DFT results

When CeZnSn (P63/mmc) is calculated with r2SCAN meta-GGA (remark: the magnetic order is undecided), the magnetic moment is 0.00 μB per atom. When the (101̄0) face of Cu₂ZrSn intermetallic (No. 194) is calculated with r2SCAN meta-GGA, the work function is 4.89 eV. We ran G0W0 from r2SCAN (with r2SCAN's spin-orbit coupling added) on rhombohedral GeSe (R3m) and found that its calculated minimum direct band gap (G0W0+SOC) is 0.76 eV and its calculated E_g,dir − E_g (G0W0+SOC) is 0.13 eV. We ran HSE06 hybrid DFT on AgNbF₆ (silver niobium fluoride) (No. 148) and found that its calculated energy band gap is 4.36 eV. We ran r2SCAN+rVV10 on Sc₃InS₆ (scandium indium sulfide) (No. 146) and found that its magnetic moment is 0.00 μB per atom. We ran the RPA on a reaction (on r2SCAN's orbitals) on ZnBeTe₂ (zinc beryllium telluride) (No. 122) (reaction: release_Te) and found that its RPA-computed energy cost of separating out solid Te is 1.11 eV per Te atom. We ran HSE06 hybrid DFT on wolframite-type MnMoO4 (P2/c) and found that its calculated direct band gap is 2.94 eV, its density is 5.19 g/cm³ and its energy above the convex hull of competing phases is 28 meV/atom. Experiment gives MnMoO4 (α, C2/m) a density of 4.178 g/cm³ (from lattice constants). We ran r2SCAN meta-GGA on Fe₇Ga₃ intermetallic (No. 12) and found that its formation energy is -0.11 eV/atom. We ran DD-r2SCANH with spin-orbit coupling on Sr₉Ag₂Cd₄O₁₄ (strontium silver cadmium oxide) (No. 12) and found that its DD-r²SCANH E_g(min. direct) − E_g(fundamental) is 0.10 eV. When Zn3MoN4 (Pmn21) is calculated with r2SCAN meta-GGA, the rigidity modulus is 64 GPa and the E-modulus is 170 GPa. We ran r2SCAN meta-GGA on the (1-10) surface of Ge5Si11 (P1) (remark: may be polar) and found that its surface energy per unit area is 1.52 J m-2. When GaSe₂ (gallium selenide) (No. 14) is calculated with DD-RSH-CAM with spin-orbit coupling, the calculated excess of the smallest direct bandgap over the fundamental bandgap at the DD-RSH-CAM level is 0.00 eV. We ran r2SCAN meta-GGA on the (101̄2) face of CaIr₃B₂ (calcium iridium boride) (No. 191) and found that its surface energy per unit area is 2.27 J m-2. We ran r2SCAN+U on NaMnVO₄ (sodium manganese vanadium oxide) (No. 62) and found that its K_0 is 86 GPa. We ran PBEsol+DMFT at 600 K on spinel LiTi₂O₄ (No. 227) and found that its smaller of the magnetic-ion shares of the valence and conduction band edge states in DMFT, taken as 0 when no gap exists or a wide band sets it is 0.00 %. We ran r2SCAN+rVV10 on Sr(OH)₂·H₂O (No. 26) and found that its calculated energy band gap is 5.01 eV. When Pd₈In intermetallic (No. 139) is calculated with r2SCAN meta-GGA, the K_0 is 176 GPa. When MgVO3 (P-1) (temperature: 1200) is calculated with PET-OMat corrected by r2SCAN, by heating in classical dynamics, the T_s (first symmetry-changing transition of the MD-averaged structure, DFT-corrected ML potential) is 338 K. When SrMo2O4 (I41/amd) is calculated with r2SCAN+U, the K_0 is 133 GPa. When Hg2Cd2ZnSe5 (C2) is calculated with G0W0 from r2SCAN, the minimum direct band gap E_g (G0W0 on r2SCAN) is 0.95 eV and the direct QP gap minus fundamental QP gap (G_0W_0 from r2SCAN) is 0.00 eV. When As₄S₃ (No. 62) is calculated with HSE06+D3, the formation energy is -0.08 eV/atom. When Ba4In6O13 (Iba2) is calculated with HSE06 hybrid DFT, the average volume per atom is 15.7 Å3/atom. Measurements on Ba4In6O13 (Iba2) find a volume of 15.51 Å³/atom (diffraction). We ran AFQMC on cohesion (against r2SCAN) on ilmenite-type ZnTiO3 (R-3) and found that its AFQMC correction to the cohesive energy is -0.10 eV/atom. When AuInO₂ (gold indium oxide) (No. 194) is calculated with HSE06 hybrid DFT, the calculated direct band gap is 2.47 eV and the calculated fundamental gap including spin–orbit effects is 0.96 eV. We ran PBEsol+DMFT at 600 K with a fixed double counting, paramagnetic on Nb₂Cr₂C₃ (niobium chromium carbide) (No. 123) (double counting: fixed, bands: pbesol, kelvin: 600) and found that its gap in the paramagnetic DMFT spectral function is 0.0 eV, its DMFT quasiparticle mass enhancement m*/m_b is 2.30, its Sommerfeld constant per formula unit calculated within DMFT is 28.8 mJ/(mol K²), its DMFT local moment m_loc on long timescales is 1.35 Bohr magnetons and its instantaneous on-site magnetic moment m_inst (DMFT) is 2.437 Bohr magnetons. When wurtzite MgTe (P63mc) is calculated with r2SCAN+rVV10, the ΔE (rock salt − this phase) is 36 meV/atom. When the (001) face of La₂RuN₃ (lanthanum ruthenium nitride) (No. 71) is calculated with r2SCAN meta-GGA, the surface energy per unit area is 1.07 J m-2. When MgAl₄O₇ (magnesium aluminum oxide) (No. 15) is calculated with r2SCAN meta-GGA, the formation energy is -3.22 eV/atom. When FeCo₇ intermetallic (No. 229) is calculated with r2SCAN meta-GGA, the max. atomic moment is 3.00 Bohr magnetons, the μ_0M_s is 2.15 T, the absolute spin polarisation at the Fermi level is 69 % and the min(E_non-FM) − E_FM is 187 meV per magnetic atom. We ran HSE06 hybrid DFT on double perovskite Ba₂MnMoO₆ and found that its calculated direct band gap is 2.27 eV. We ran r2SCAN+DMFT at 600 K with a fixed double counting on MoMnPt₆ intermetallic (No. 123) and found that its smaller of the magnetic-ion shares of the valence and conduction band edge states in DMFT, taken as 0 when no gap exists or a wide band sets it is 0.00 % and its DMFT lasting moment m averaged over the Mn sites is 4.08 Bohr magnetons. We ran HSE06 hybrid DFT on AgZn₂AlTe₄ (silver zinc aluminum telluride) (No. 121) and found that its calculated energy band gap is 2.08 eV.